Crystal	Symmetry	Case	Functional	Computed band gap [eV]	lab value
SrNiC	P42/mmc	-	DFT-HSE06	0.00	-
MgB2GeN4	I-42m	-	TM	3.10	-
AuNi5	Cmmm	-	DFT-PBEsol	0.00	-
K2PbSTe	P21/m	+3.6% shear strain between [100] and [010]	LAK	1.47	-
NaAlS2	R3m	-	DFT-r2SCAN	2.98	-
KMg4Sb3	R-3m	biaxially strained by +3% in the (0001) plane	DFT-HSE06	1.07	-
Hg2Cd4S3Se3	P3m1	fixed Hg2Zn4S3Se3 cell	evGW0@PBEsol	0.90	-
MgZn3Te4	P-43m	-1.5% biaxial strain in the (110) plane	DD-RSH-CAM	2.71	unstrained MgZn3Te4 (alloy, F-43m): band gap = 2.4 eV (UV-vis-NIR transmittance)
Mg2SiO4	P-3m1	biaxially strained by +0.5% in the (0001) plane	DFT-r2SCAN	5.59	unstrained Mg2SiO4 (forsterite, Pnma): band gap = 8.7 eV (300 K, normal-incidence specular reflectance)
InCu4Sn	F-43m	-	HSEsol	0.00	-
ordered In0.5Ga0.5Sb0.25As0.75	P4mm	-	HISS	0.00	-
Ag2GeTe2S	Cmc21	-	DFT-HSE06	0.68	-
high-pressure delta-V2O5	-	biaxially strained by +3% in the (010) plane	DFT-HSE06	2.56	unstrained V2O5 (orthorhombic, Pmmn): optical gap = 2.2 eV (single crystal, optical absorption edge)
ordered Sn0.25Ge0.25Si0.5O2	P2/m	-	DFT-PBEsol	2.43	-
ZrSi2N4	R3m	-	DFT-HSE06	3.19	-
ordered AlAs0.2Sb0.8	I-4	pressure: 0.5 GPa	DFT-HSE06	1.80	-